Computed values

MACE-MPA-0 (machine-learned potential) gives the aluminum gallium nitride AlGaN2 (R3m) an average volume per atom of 11.2 Å3/atom.
GGA-PBEsol predicts that Al2PAs (R3m) ((11-20) in-plane biaxial strain of -1.2%) has an average volume per atom of 21.3 Å3/atom.
PBE+U gives BaCoC2O6 (C2/m) an average volume per atom of 12.7 Å3/atom.
MACE-MPA-0 (machine-learned potential) gives the hafnium vanadium hydride HfV2H4 (I41/a) ((100) in-plane biaxial strain of +1%) an average volume per atom of 8.3 Å3/atom.
PBE+D3(BJ) gives MgZn5Se3Te3 (P3m1) an average volume per atom of 26.3 Å3/atom.
GGA-PBE gives the lanthanum scandium aluminum nitride LaScAlN3 (I4mm) an average volume per atom of 13.5 Å3/atom.
AM05 gives the calcium strontium tin oxide CaSrSn2O6 (P4/mmm) (P = 3 GPa) an average volume per atom of 13.3 Å3/atom.
When Nb5N6 (P63/mcm) is measured, the volume is 11.02 Å³/atom (diffraction). PET-OMAD-S (machine-learned potential) predicts that the niobium nitride Nb5N6 (P63/mcm) has an average volume per atom of 10.9 Å3/atom.
r2SCAN+D3(BJ)-ATM predicts that the copper silver oxide CuAg3O2 (R-3m) has an average volume per atom of 16.4 Å3/atom.
PBE+D3(BJ) gives GeHg2SnO5 (P3m1) an average volume per atom of 14.8 Å3/atom.
Experiment gives Ge2N2O (Cmc21) a volume of 13.68 Å³/atom (diffraction). GGA-PBEsol gives Ge2N2O (Cmc21) an average volume per atom of 13.9 Å3/atom.
PBE+D3(BJ) predicts that Cd2PI (R3m) ((0001) in-plane biaxial strain of -1%) has an average volume per atom of 30.7 Å3/atom.